At the HSE06 level, hexagonal diamond silicon [P63/mmc, #194] shows a theoretical smallest direct gap of 1.795 eV. When Si (Fd-3m) is measured, the smallest direct gap is 3.29 eV (at 300 K, by electroreflectance, on a single crystal).

At the PBEsol level, PdNiSi [F-43m, #216] shows a density of states within about 0.2 eV of the Fermi level of 0.583 states/eV per atom and a mean Fermi velocity of 6.924 10⁵ m/s.

According to LDA, Sc3InN4 [C2/m] (-2% biaxial strain in the (001) plane) has a mean electron effective mass of 0.42 electron masses.

According to PBE+D3(BJ), TiPBr [P3m1, #156] ((0001) in-plane biaxial strain of -1.5%, no out-of-plane cell relaxation) (remark: without LO-TO splitting) has a highest zone-center phonon frequency of 400 cm⁻¹.